Simulation summary

Calculations on Au2Ag8In (space group C2/m, No. 12) with SOGGA (remark: doubtful: it includes the strain energy of another functional's geometry) yield an E_f of -0.04 eV/atom.
Calculations on YSc2N (space group R-3m, No. 166) with r²SCAN+D3(BJ)+SOC (remark: doubtful: it includes the strain energy of another functional's geometry) yield an E_f of -1.01 eV/atom.
Calculations on ordered Rb0.75K0.25Na0.5Li0.5Te (space group Fmm2, No. 42) with SCAN (remark: doubtful: it includes the strain energy of another functional's geometry) yield an E_f of -1.18 eV/atom.
With PBEsol, we obtain for MoB (space group I41/amd) an E_f of -0.57 eV/atom. When it is measured, the formation enthalpy is -104 kJ/mol (at 298 K).
Calculations on TlAgMnSnBr6 (space group R3) with PBEsol yield an E_f of -0.75 eV/atom.
With r²SCAN+D3(BJ), we obtain for Sn3GeSe4S4 (space group P1) an E_f of -0.40 eV/atom.
Calculations on Co3CuAl2 (space group P4mm, No. 99) with r²SCAN yield an E_f of -0.20 eV/atom.
Calculations on La2ZnCd2Ga2 (space group Cm) with PBEsol yield an E_f of -0.45 eV/atom.